Simulation summary

crystal & space group & system & method & remark & result & measured \\
\hline
magnesium dititanate (MgTi2O5) & Pmmn & - & WC & doubtful: it includes the strain energy of another functional's geometry & formation energy -2.93 eV atom⁻¹ & MgTi2O5 (Cmcm): formation enthalpy -2509 kJ/mol (298 K, NIST-JANAF thermochemical tables) \\
cobalt(II) tantalate (CoTa2O6) & P42/mnm & +1.5% axial strain in the [100] direction & PBE+U & - & maximum local spin moment 2.653 Bohr magnetons & - \\
titania (TiO2) & P3221 & - & SevenNet-l3i5+D3(BJ) (machine-learned potential) & - & relative energy E_rel (reference: P3121 structure) -0.52 meV atom⁻¹ & - \\
In6AlGaTe8 & Amm2 & - & MACE-MPA-0 (machine-learned potential) & - & formation energy -0.35 eV atom⁻¹ & - \\
CaFe2PbO6 & P4/mmm & - & PBEsol & - & density of states within about 0.2 eV of the Fermi energy 0.229 states/eV per atom; spin polarisation of the electronic states near the Fermi level -25.16 %; maximum local spin moment 2.893 Bohr magnetons & - \\
Mg3ZnO4 & C2/m & ordered C2/m structure with 46% unlike-atom pairs & LDA & - & formation energy -2.81 eV atom⁻¹ & - \\
ZnH2O2 & - & 2D form & r2SCAN & doubtful & m_h* (harmonic average over directions) 1.308 m0 & - \\
LaPd2P2 & I4/mmm & - & PBEsol & - & density ρ 8.042 g/cm3; mean NN distance 2.523 Å; cell parameter a 4.156 Å; unit-cell parameter c 9.889 Å; avg. NN distance at the Pd site (4 neighbors) 2.474 Å & a = 4.188, c = 9.857 Å (ThCr2Si2 type, X-ray powder diffraction) \\
rutile HfO2 & P42/mnm & - & LDA & - & lowest q = 0 optical phonon frequency ν_opt (minus sign if imaginary) 97.70 cm^-1 & - \\
Na2TaNbN4 & C2/m & - & PET-OMat-S (machine-learned potential) & - & B_0 129 GPa & - \\
MgCu2-type lanthanum dialuminide & - & - & WC & doubtful: it includes the strain energy of another functional's geometry & formation energy -0.51 eV atom⁻¹ & formation enthalpy -0.5206 eV/atom \\
InBPAs & P3m1 & -1.6% equibiaxial strain in (10-10) & RPBE & - & calculated E_g 0.00 eV & - \\